Computed values

r2SCAN+rVV10 gives FeSeI [P21/c, No. 14] a largest atom-resolved magnetic moment of 3.42 Bohr magnetons, a magnetic polarization J of 0.00 T and an energy of the lowest non-ferromagnetic order relative to the ferromagnetic state of -356.8 meV per magnetic atom.
r2SCAN fit to orders, mean field predicts that CuMn3BaAs3 [Cmmm, No. 65] (transition: Néel) has a T_N^MF (total-energy mapping) of 1194 K.
r²SCAN gives Ru2Ta [Immm, No. 71] a crystallographic density D_x of 14.10 g cm⁻³, a cohesive energy of 6.90 eV/atom and a DOS(E_F) of 1.28 per eV per atom.
r2SCAN+U predicts that NiCaSi2O6 clinopyroxene has a crystallographic density D_x of 3.81 g cm⁻³ and a signed distance to the hull of all other phases (positive above) of -15 meV/atom.
r2SCAN+U gives MnCsPO4 [R-3, No. 148] a crystallographic density D_x of 4.08 g cm⁻³ and a signed distance to the hull of all other phases (positive above) of 33 meV/atom.
HSEsol predicts that AlZn2AgTe4 [I-42m, No. 121] has a computed band gap of 2.02 eV.
r²SCAN gives Rb2PbO3 [Pnma] a formation energy of -1.35 eV/atom.
r²SCAN gives Al4Nb4Zr2C9 [R-3m, No. 166] (no spin) an average volume per atom of 11.6 Å3/atom.
HSE gives KBO2 [I-42d, No. 122] a computed direct band gap of 8.28 eV.
r²SCAN predicts that Pt2ThGe2 [P4/nmm, No. 129] has a formation energy of -0.99 eV/atom.
HSE predicts that Ga2BaGeS6 [P1, No. 1] has a computed band gap of 3.76 eV. In the lab, Ga2BaGeS6 (R3) shows a band gap of 3.37 eV.
the RPA on formation and cohesion (on PBE's orbitals) gives MgMoN2 [R3m] an E_f (RPA) of -0.90 eV/atom and an atomisation energy per atom within the random phase approximation (RPA) of 5.25 eV/atom.
r²SCAN gives ScBe2C2 [P-3m1] a formation energy of -0.29 eV/atom.
r²SCAN predicts that VW8 [I4/mmm] has a computed band gap of 0.00 eV.
r2SCAN+U gives OsCrBa2O6 [Fm-3m, No. 225] a largest atom-resolved magnetic moment of 2.34 Bohr magnetons, a magnetic polarization J of 0.00 T and an energy of the lowest non-ferromagnetic order relative to the ferromagnetic state of -246 meV per magnetic atom.
HSE predicts that WB2C2 [P63/mmc, No. 194] has an average volume per atom of 7.8 Å3/atom.
an optimally tuned hybrid (PBE-based) predicts that Pt3Cs2Se4 [Fmmm, No. 69] has a tuned short-range Hartree–Fock exchange fraction of 20.2 % and a spread of the Wannier function used for tuning of 1.66 Å².
HSEsol predicts that CsNa2Zn3Sb3 [P-62m] has a magnetic moment of 0.00 μB per atom.
r²SCAN predicts that Al3Tc2 [P-3m1, No. 164] has a shear elastic modulus of 45 GPa and an elastic modulus (E) of 124 GPa.
r2SCAN+rVV10 predicts that TiLiP2S6 [P312, No. 149] has an average volume per atom of 20.0 Å3/atom.
r2SCAN+rVV10 predicts that CuKBr3 [P21/c, No. 14] has a formation energy of -1.05 eV/atom.
GGA-PBE predicts that Zn2CsF5 [Fdd2, No. 43] has a crystallographic density D_x of 4.03 g cm⁻³, a signed distance to the hull of all other phases (positive above) of 25 meV/atom and a cohesive energy of 3.50 eV/atom.
r²SCAN gives ReLi2O4 [I41md, No. 109] a formation energy of -1.96 eV/atom.
r²SCAN predicts that Ir2Co21B6 [Fm-3m, No. 225] (remark: the crystal is unstable) has a negative of the reaction energy (−ΔE_r) with solid S of 1.08 eV per S atom.
r2SCAN+U predicts that Li2CrO3 [R3m] has a formation energy of -2.10 eV/atom.
r²SCAN gives RaBaReO4 [I4mm] a crystallographic density D_x of 9.07 g cm⁻³, a signed distance to the hull of all other phases (positive above) of 39 meV/atom and a cohesive energy of 5.62 eV/atom.
r2SCAN+U gives Fe3CrO6 [R32] a formation energy of -1.85 eV/atom.
r²SCAN predicts that VMg2O3 [Imm2, No. 44] has a magnetic moment of 0.17 μB per atom.
r2SCAN+U predicts that Fe2CaO4 [P21/m, No. 11] has a crystallographic density D_x of 4.19 g cm⁻³ and a signed distance to the hull of all other phases (positive above) of 37 meV/atom. In the lab, Fe2CaO4 (Pnma) shows a density of 4.81 g/cm³.
r²SCAN gives TaSCl [R3m, No. 160] a magnetic moment of 0.00 μB per atom.
GGA-PBE gives CrCdCs2Cl6 [P42/mnm, No. 136] a crystallographic density D_x of 3.65 g cm⁻³, a signed distance to the hull of all other phases (positive above) of 51 meV/atom and a cohesive energy of 2.96 eV/atom.
r²SCAN gives Ru3Ni3Ca2B4 [Cmmm, No. 65] a crystallographic density D_x of 6.90 g cm⁻³, a cohesive energy of 5.50 eV/atom and a DOS(E_F) of 0.22 per eV per atom.